Task: estimate the HSE06 result for AlZr2N [#166].
Answer: volume 16.2 Å^3/atom

Q: What does r2SCAN give for ordered Sn0.5Ge0.5Se2 [#65]?
A: The volume is 25.8 Å^3/atom.

Q: What does GFN1-xTB (tight binding) give for WSe3 [Im-3] (-1% biaxial strain in the (001) plane)?
A: The volume is 20.3 Å^3/atom.

Q: What does PBEsol give for Zn3S2Te [#119]?
A: The volume is 21.9 Å^3/atom.

Task: estimate the PBEsol result for Nb2YCs3O8 [#164].
Answer: volume 20.0 Å^3/atom

In the lab, AlAgS2 (P3m1) shows a volume of 18.14 Å³/atom (diffraction).
Task: estimate the PBEsol result for AlAgS2 [#156].
Answer: volume 17.9 Å^3/atom

Q: What does PBEsol give for ZnNiLaSi [#160]?
A: The volume is 18.4 Å^3/atom.

Q: What does MACE-MPA-0 (machine-learned potential) give for FeMnNb [#74]?
A: The volume is 13.1 Å^3/atom.

Task: estimate the PBEsol result for Ga2PtRhTi2 [#187] (ε_biax = +1.6% in the (0001) plane).
Answer: volume 14.8 Å^3/atom

Q: What does PET-OMat-S (machine-learned potential) give for Au2Ga2Se3Te [C2]?
A: The volume is 26.8 Å^3/atom.

Q: What does PET-OMAD-S (machine-learned potential) give for ZnAg2SiS4 [#82]?
A: The volume is 20.2 Å^3/atom.

In experiments on unstrained SrO (Fm-3m), the volume is 17.18 Å³/atom (diffraction).
Q: What does rigid-ion Morse (force field) give for rock-salt SrO [Fm-3m] (+1.2% biaxial strain in the (110) plane)?
A: The volume is 17.3 Å^3/atom.

In experiments on unstrained Ga2O3 (C2/m), the volume is 10.44 Å³/atom (273 K, diffraction).
Task: estimate the HSE06 result for β-Ga2O3 [C2/m] (+1.5% biaxial strain in the (010) plane).
Answer: volume 10.8 Å^3/atom

Experimentally, MnNi3 (Pm-3m) has a volume of 11.60 Å³/atom (diffraction).
Q: What does TM give for L12 MnNi3 [Pm-3m]?
A: The volume is 11.0 Å^3/atom.

Experiment gives MgMoN2 (P63/mmc) a volume of 9.68 Å³/atom (298 K, diffraction).
Q: What does PET-OMAD-S (machine-learned potential) give for MgMoN2 [P63/mmc]?
A: The volume is 9.6 Å^3/atom.

Task: estimate the rMS-RPBEl result for TaCdN2 [#123].
Answer: volume 11.8 Å^3/atom